According to r2SCAN+rVV10, Pt2Se3 (space group R-3m) has a magnetic moment per atom of 0.00 Bohr magnetons per atom. According to r2SCAN+rVV10, La5Sn3O (space group P63/mcm) has an E_f of -1.42 eV/atom. According to DFT (r2SCAN), PdAu2Po3Te3 (space group #157) has a volumetric mass density of 10.24 g/cm^3, a decomposition energy (negative if stable) of 25 meV/atom, an E_coh of 2.82 eV/atom and an electronic density of states at the Fermi level N(EF) of 0.51 per eV per atom. At the r2SCAN, at 300 K with vibrations level, IrO2 (space group #205) shows a V(300 K) from r2SCAN with phonon contributions of 9.79 Å^3/atom. In experiments on IrO2 (P42/mnm), the volume is 10.68 Å³/atom (diffraction). At the r2SCAN, averaged at 300 K, over all directions level, Mg2ZnS3 (space group #44) shows an average effective mass of holes of 1.28 m_0. At the DFT (r2SCAN) level, delafossite AuAlO2 (space group #166) shows a V/N of 11.1 Å^3/atom. According to r2SCANh, Pb2HfO4 (space group #135) has a computed E_gap of 3.33 eV. According to r2SCAN+rVV10, LuZnPO (space group R-3m) (temperature: 300) has a c-axis lattice thermal conductivity at 300 K from the Boltzmann transport equation with r2SCAN of 4.53 W/mK.